Computed values

ZrNb2V9 (space group R-3m) by r2SCAN meta-GGA => states at the Fermi level 1.16 per eV per atom
ZnMoTeO6 (space group P21212) by r²SCAN+rVV10 shifted to the HSE06 gap => refractive index at 589 nm (along a) 2.28, refractive index at 589 nm (along b) 2.36, refractive index at 589 nm (along c) 2.12
Sc2Fe (space group C2/m) by r2SCAN meta-GGA => states at the Fermi level per eV per atom of its element (Sc 3d) 0.70, states at the Fermi level per eV per atom of its element (Fe 3d) 0.45
RhAs2 (space group P21/c) by r2SCAN meta-GGA => electrons per atom (filled shells, Rh 4d) 8.2, band centre from the valence band top (filled shells, Rh 4d) -3.19 eV, electrons per atom (filled shells, As 4s) 1.7, band centre from the valence band top (filled shells, As 4s) -11.17 eV, electrons per atom (filled shells, As 4p) 3.3, band centre from the valence band top (filled shells, As 4p) -3.59 eV
TaTe4 (space group P4/mcc) by HSE06 hybrid DFT => calculated band gap with spin-orbit coupling 0.00 eV [experimental value: band gap 0 eV (metallic, no gap)]
Sc8GaSn2 (space group C2/m) by r2SCAN meta-GGA => net magnetic moment 0.18 μB per atom
Ba2Mg(OH)6 (space group P21/c) by r2SCAN meta-GGA => hole mass (along b) 2.4 m_e, hole mass (at 2° from the normal to the bc plane) 7.2 m_e, hole mass (at 2° from c) 20 m_e
In2PuO6 (space group P42/mnm) by r²SCAN+U => mean Bader basin volume (In) 11.7 Å³, mean Bader basin volume (Pu) 13.9 Å³, mean Bader basin volume (O) 13.9 Å³
RbPtP (space group P-6m2) by r²SCAN+rVV10 => states at the Fermi level per eV per atom of its element (Pt 5d) 0.72, states at the Fermi level per eV per atom of its element (P 3p) 1.25
Ca2Ag3F7 (space group Cmc21) by r2SCAN meta-GGA => electron mass (along c) 0.60 m_e, electron mass (along b) 0.68 m_e, electron mass (along a) 0.93 m_e
Cu2InGaTe4 (space group I-4) by r²SCAN+rVV10 shifted to the HSE06 gap => calculated onset above band gap 0.03 eV, onset of direct absorption at 10 per μm 2.07 eV, direct absorption at 589 nm 11 per μm, efficiency of an ideal solar cell 0.5 μm thick by direct absorption 31.5 %
La2ZnGe3 (space group Fmmm) by r2SCAN meta-GGA => density 6.71 g/cm³
HgInNpI6 (space group P312), neptunium-237 Mössbauer spectra by r2SCAN meta-GGA => isomer shift against NpAl2 (Np) 27 mm/s
K2UNp2Te6 (space group C2/m) by r²SCAN+rVV10 => nearest neighbours (U–Te) 3.08 Å, nearest neighbours (Np–Te) 3.13 Å, nearest neighbours (K–Te) 3.49 Å
V4O7F5 (space group P1) by r²SCAN+U => electron mass (at 20° from [111]) 2.0 m_e, electron mass (at 24° from [1−1−1]) 5.4 m_e
Ca3Te2Se (space group P-3m1) by r²SCAN+rVV10 => calculated least direct gap with spin-orbit coupling 2.74 eV
Cs3Ca2I2Cl5 (space group I4/mmm) by r²SCAN+rVV10 => mean Bader charge (Cs) 0.85 e, mean Bader charge (Ca) 1.58 e, mean Bader charge (I) -0.78 e, mean Bader charge (Cl) -0.83 e
ScGaGe (space group Cmcm) by r2SCAN meta-GGA => colour CIELAB (L*) 80, colour CIELAB (a*) -1, colour CIELAB (b*) 1, colour CIELAB (C*) 2
C22H26CdN8O6 (space group P-1) by r²SCAN+rVV10 => field gradient Vzz (Cd) 12.9 ×10²¹ V/m², field gradient's asymmetry (Cd) 0.93
HfTiPd (space group I4mm) by r2SCAN meta-GGA => absorption of a small sphere in water (400 to 700 nm) 14 μm²/μm³, absorption of a small sphere in water (700 to 1350 nm) 3.9 μm²/μm³
MnCoP2 (space group Pmn21) by r2SCAN meta-GGA => formation energy -0.52 eV per atom
Rb2PuSi3O9 (space group P63/m) by r²SCAN+U => magnetisation 0.20 T
ScVCl6 (space group C2/c) by r²SCAN+U+rVV10 => quadrupole coupling size (V) 9.52 MHz, highest NQR line (V) 2.04 MHz
Pu2HCl3 (space group C2/m) by HSE06 hybrid DFT => calculated least direct gap 0.25 eV